Simulation summary

TiFePd$_{2}$ in I4/mmm / PBEsol / net magnetic moment 0.58 μB/atom
LaFe$_{2}$Ge in P6$_{3}$/mmc / MGGAC / net magnetic moment 1.05 μB/atom
Mn$_{4}$NiGa$_{5}$ in P4/mmm / PBEsol / net magnetic moment 0.94 μB/atom
Co$_{2}$NiIr$_{2}$Al$_{5}$ in P-1, C2/m atomic arrangement / r2SCAN / net magnetic moment 0.18 μB/atom
Cs$_{2}$MoI$_{3}$Br$_{3}$ in P-3m1, +2% biaxial strain in (0001), no Poisson relaxation / HSEsol / net magnetic moment 0.22 μB/atom
U$_{2}$Co$_{3}$Si in P6$_{3}$/mmc / OFR2 / net magnetic moment 0.07 μB/atom
CoCuAl$_{2}$ in P4/mmm, fixed RuCuAl$_{2}$ cell / LDA / net magnetic moment 0.10 μB/atom
Fe$_{2}$CoNiB$_{4}$ in Amm2, +1% (010) biaxial strain / r2SCAN / net magnetic moment 0.23 μB/atom
Ca$_{4}$CuO$_{5}$ in I4/m / PBEsol / net magnetic moment 0.10 μB/atom
U2N2Te in I4/mmm, +5.4% shear strain between [100] and [001] / r2SCAN / net magnetic moment 0.80 μB/atom
Co$_{2}$AgCu$_{3}$Al$_{2}$ in R3m / PBEsol / net magnetic moment 0.15 μB/atom
FeTeCl7 in P1 / vdW-DF2 / net magnetic moment 0.56 μB/atom
CoCu in Pm-3m, at 10 GPa / SCAN+rVV10 / net magnetic moment 0.86 μB/atom
VSe$_{2}$ in P4$_{2}$/mnm / LDA / net magnetic moment 0.00 μB/atom
FePt$_{2}$Ag in P4/mmm / WC / net magnetic moment 0.86 μB/atom
CoAl2SeO8 in Cmmm, on the lattice of CoAl2TeO8 / HSE06 / net magnetic moment 0.08 μB/atom
PtNi$_{7}$ in Cmmm / TM / net magnetic moment 0.64 μB/atom
TaMnIr$_{2}$ in Pmmm / r2SCAN-L (remark: not the ground state) / net magnetic moment 0.00 μB/atom
Mn$_{2}$MoN in R3m, -2% (11-20) biaxial strain / HISS (remark: doubtful: the cells may be in different spin or electronic states, so their differences needn't come from the stated change) / net magnetic moment 1.22 μB/atom
Mn$_{2}$GeSe$_{4}$ in I-42m, -1.6% [001] uniaxial strain / LDA / net magnetic moment 0.00 μB/atom
LaRh$_{2}$O$_{6}$ in P-31m, -2.4% (10-10) biaxial strain / r2SCAN / net magnetic moment 0.33 μB/atom
MnFe$_{3}$PtNi in Pmm2, at p = 2.5 GPa / HSE12 / net magnetic moment 2.36 μB/atom
HfCr2TiN2 in Pm / r2SCAN (remark: doubtful) / net magnetic moment 0.36 μB/atom
HfPtMn in I4mm / HSE06 / net magnetic moment 0.00 μB/atom
FeInO$_{4}$ in P2$_{1}$/c / vdW-DF-cx / net magnetic moment 0.50 μB/atom
K$_{3}$NiO$_{2}$ in P4$_{2}$/mnm / LDA+SOC / net magnetic moment 0.17 μB/atom
MnW$_{5}$ in Cmmm, magnetic ordering: ferromagnetic / optB86b-vdW / net magnetic moment 0.20 μB/atom
Cs$_{2}$IrF$_{6}$ in Fm-3m / LAK / net magnetic moment 0.11 μB/atom
ordered Hf$_{0.5}$Zr$_{0.5}$Mn$_{2}$ in F-43m, tetrahedral magnetic structure / PBEsol / net magnetic moment 0.00 μB/atom
HfTa$_{4}$Fe in C2/m / r2SCAN / net magnetic moment 0.06 μB/atom
Ni$_{5}$AuIn$_{2}$ in I4/mmm / WC / net magnetic moment 0.05 μB/atom
L10 CoNi in P4/mmm, initial space group Cmmm / r2SCAN+SOC / net magnetic moment 1.27 μB/atom; vs lab value: CoNi (alloy, Fm-3m): saturation moment per atom = 1.235 μB (magnetic induction)